Simulation summary

[r2SCAN-L] In2AlN3 (P-3m1), at 3 GPa: calculated smallest valence-to-conduction band gap at the same k-point = 1.484 eV
[DFT-r2SCAN] Sb2SO6 (C2/c): calculated smallest valence-to-conduction band gap at the same k-point = 3.793 eV
[DFT-HSE06] Sr2MnSO6 (Fm-3m) (remark: not the ground state): formation energy from the elements = -2.0 eV atom⁻¹
[DFT-HSE06] Pb5C2Ge3 (Cm): calculated band gap Eg = 0.0 eV
[DFT-PBEsol] BaSb2O6 (P4/mmm), +1% biaxial strain in the (001) plane: mean atomic volume = 14 Å^3/atom; vs expt.: unstrained BaSb2O6 (P-31m): volume 15.59 Å³/atom (294 K, diffraction)
[PET-OMAD-S (machine-learned potential)] CaMgPH (P4/nmm): mean atomic volume = 17 Å^3/atom
[r2SCAN+SOC] Ti2TaAu (Ama2) (remark: doubtful: the average over energy may be far from the value at the Fermi level itself, and can even change the other way): D(E) averaged from about 0.2 eV below to about 0.2 eV above EF = 0.652 states/eV per atom
[r2SCAN+D3(BJ)] Ba3Lu4O9 (R32): calculated smallest valence-to-conduction band gap at the same k-point = 3.597 eV; vs expt.: Ba3Lu4O9 (R3): band gap 5.64 eV (powder, diffuse reflectance)
[LDA (VWN)] TaNiP (P6_3/mmc), cell parameters taken from HfNiP: total magnetic moment per atom = 0.0 Bohr magnetons per atom
[PET-OMat-S (machine-learned potential)] Hf2V2C3N (Pmmm): formation energy from the elements = -0.8 eV atom⁻¹
[optB86b-vdW] ordered Sn0.5Ge0.4Si0.1 (I-4): D(E) averaged from about 0.4 eV below to about 0.4 eV above EF = 0.064 states/eV per atom, mixing enthalpy with respect to I-4 Ge9Si and I-4 Sn9Si = 25.75 meV atom⁻¹
[DFT-HSE06] Ti4AuAsC2 (P-6m2), cell parameters taken from Ti4AuAsN2: calculated band gap Eg = 0.0 eV